Simulation summary

rev-vdW-DF2 predicts that orthorhombic CI3F (Pnma, No. 62) (at 4.5 gigapascals) has a calculated smallest valence-to-conduction band gap at the same k-point of 1.612 eV. HSE06 gives tetragonal AlGeTaO6 (P42nm, No. 102) (+2% axial strain in the [001] direction) a calculated smallest valence-to-conduction band gap at the same k-point of 3.620 eV, an E_strain of 5.164 meV atom⁻¹ and a uniaxial stress (tension positive) of 8.384 GPa. DD-r²SCANH predicts that monoclinic CsKLiSb (P21/m, No. 11) (using the CsRbLiSb cell parameters) has a calculated smallest valence-to-conduction band gap at the same k-point of 2.161 eV. PBEsol+D3 predicts that Mg3Hg4Se2Te5 (R3m) (at 6 GPa) has a calculated smallest valence-to-conduction band gap at the same k-point of 0.164 eV. HSE06+D3 gives triclinic C10H6Te2 (P-1, No. 2) a calculated smallest valence-to-conduction band gap at the same k-point of 2.894 eV and a mh* (harmonic average over directions) of 2.081 m₀. HSE06+D3(BJ) predicts that triclinic C4F4S3 (P-1, No. 2) has a calculated smallest valence-to-conduction band gap at the same k-point of 3.671 eV, a G_VRH of 2.94 GPa, a Young's modulus E in the Hill approximation of 7.79 GPa and a polycrystalline Poisson's ratio ν (Hill average) of 0.322. HSE06 predicts that tetragonal Ca3GeSe4 (P4/mmm, No. 123) (using the Ca3SnSe4 cell parameters) has a calculated smallest valence-to-conduction band gap at the same k-point of 1.514 eV. WC gives tetragonal SrTe3 (P-421m, No. 113) (at 0.5 gigapascals) a calculated smallest valence-to-conduction band gap at the same k-point of 0.916 eV. LDA gives cubic BaPbHf2O6 (Fm-3m, No. 225) a calculated smallest valence-to-conduction band gap at the same k-point of 3.194 eV. B1WC gives hexagonal InB2N3 (P63/m, No. 176) (at 2 gigapascals) a calculated smallest valence-to-conduction band gap at the same k-point of 2.890 eV. HSE06 gives trigonal hafnium disulfide (HfS2) (P-3m1, No. 164) (using the HfSe2 cell parameters) a calculated smallest valence-to-conduction band gap at the same k-point of 2.875 eV. HSE06 gives monoclinic Y4Hf3Si3O18 (Cm, No. 8) (using the Y4Hf3Ti3O18 cell parameters) a calculated smallest valence-to-conduction band gap at the same k-point of 5.157 eV. GW (G0W0@HSE06) gives trigonal Cs2La2TeSe3 (P3m1, No. 156) a calculated smallest valence-to-conduction band gap at the same k-point of 3.389 eV. DD-RSH-CAM gives tetragonal lithium aluminum selenide (LiAlSe2) (I-42d, No. 122) (-2.4% uniaxial deformation along [100], cell otherwise fixed) a calculated smallest valence-to-conduction band gap at the same k-point of 4.525 eV. When unstrained LiAlSe2 (Pna21) is measured, the band gap is 3.6 eV (powder, optical band gap). PBEsol predicts that cubic double perovskite BYNO (under biaxial strain of +0.8% in the (001) plane) has a calculated smallest valence-to-conduction band gap at the same k-point of 2.980 eV. Measurements on unstrained Ba2YNbO6 (Fm-3m) find a band gap of 3.8 eV (powder, diffuse reflectance). mBEEF gives tetragonal BaAg2GeSe4 (I-42m, No. 121) a calculated smallest valence-to-conduction band gap at the same k-point of 1.174 eV. As measured, BaAg2GeSe4 (I222) has a band gap of 1.57 eV (298 K, diffuse reflectance).